Simulation summary

We ran PBEsol on a sheet of AlN and found that its CBM depth below vacuum is 2.5 eV.
When a neutral cobalt antisite on the silicon site (next to 6 Co and 3 Ti) in CoTiSi (space group P31m) (27-atom cell, chemical potentials of the pure elements) is calculated with PBE, the E_form is 1.8 eV.
We ran PBE on a (0 0 1)-oriented HT-clinoenstatite MgSiO₃ surface (9.9 Å slab) and found that its calculated Eg is 3.0 eV. When bulk MgSiO3 (enstatite, Pbca) is measured, the band gap is 8.8 eV (300 K, normal-incidence specular reflectance).
We ran r2SCAN+SOC on a neutral niobium monovacancy (next to 2 As and 4 P) in ordered NbAs₀.₅P₀.₅ (space group Imm2) (supercell of 36 atoms) and found that its mean density of states in a window of roughly ±0.4 eV centred on EF is 0.422 states/eV per atom.
When half-Heusler SnMnAu is calculated with BLYP, the mean density of states in a window of roughly ±0.4 eV centred on EF is 0.296 states/eV per atom, the DOS spin polarization near EF is 36.60 % and the max. atomic spin moment ms is 3.886 μ_B. When it is measured, the ordered moment is 3.8 μB (for Mn).
We ran r2SCAN+D4 on a (0 1 0)-oriented monoclinic NaOH surface (space group P2₁/m) (10.1 Å slab) and found that its valence band maximum below the vacuum level is 4.4 eV.
When the (010) surface of BaAl2Si2 (space group Pnma) (4.3 Å film) is calculated with PBE, the CBM depth below vacuum is 3.2 eV.
When a (0 0 1)-oriented surface of ferruccite (NaBF₄) (6.9 Å slab) is calculated with HSE06@PBE, the calculated Eg is 10.0 eV.